compound, symmetry, system, method, remark, result, expt.
wurtzite ZnTe, P63mc, -2% uniaxial strain along [0001], DFT (PBE), -, volume 30.4 Å^3/atom, unstrained ZnTe (P63mc): volume 27.59 Å³/atom (diffraction)
magnesium metasilicate, R3c, "(0001) biaxial strain, ε∥ = +2.4%, ε⊥ = 0", WC, -, calculated minimum vertical band gap 4.444 eV, "unstrained MgSiO3 (enstatite, Pbca): band gap 8.8 eV (300 K, normal-incidence specular reflectance)"
Ti2SnSiO8, Pmmm, -, SevenNet-0 (machine-learned potential), -, "Hill-averaged shear modulus GH 98.55 GPa; aggregate Young's modulus Y (VRH) 256.7 GPa; ν (Hill average) 0.302; longitudinal wave speed cL in a polycrystal 8.487 km s⁻¹; speed of sound (shear waves, polycrystal) 4.517 km s⁻¹; ΘD (elastic) 683.7 K", -
TiZrSe4, R-3m, at 10 GPa, DFT-LDA, -, density of states within about 0.4 eV of the Fermi energy 0.518 states/eV per atom, -
Mg3PAs, Pmm2, +2% biaxial strain parallel to (001), r2SCAN meta-GGA, -, E(ε) − E(0) 6.718 meV per atom; average in-plane stress (tensile positive) 2.326 GPa, -
TiWCo6, P4/mmm, +2.25% biaxial strain parallel to (001), EAM (force field), -, E(ε) − E(0) 0.194 meV per atom; average in-plane stress (tensile positive) -0.198 GPa, -
WSeTe, -, "isolated sheet, strained -1.2% along both in-plane axes", HSE06@PBE, -, calculated bandgap 1.83 eV, -
Sr2LaTaAs4, C2/m, +0.5% [010] uniaxial strain, DFT (PBE), -, calculated bandgap 0.00 eV, -
AuCu3Sn4, C2/m, -2.25% biaxial strain parallel to (001), DFT (PBE), -, calculated bandgap 0.00 eV, -
Mn3SnAs, R-3m, -, DFT (PBE), not the ground state, magnetic moment 0.00 μB/atom, -
ordered PtGe0.5Si0.5, Pmc21, -2% biaxial strain parallel to (001), DFT (PBEsol), -, largest Ge–ligand distance in the first coordination shell 2.946 angstrom; εzz (z normal to the (001) plane) 2.326 %, -
SnTiReTe6, Cm, -, DFT (PBE), doubtful, lattice parameter a 16.46 angstrom; unit-cell parameter c 9.990 angstrom, -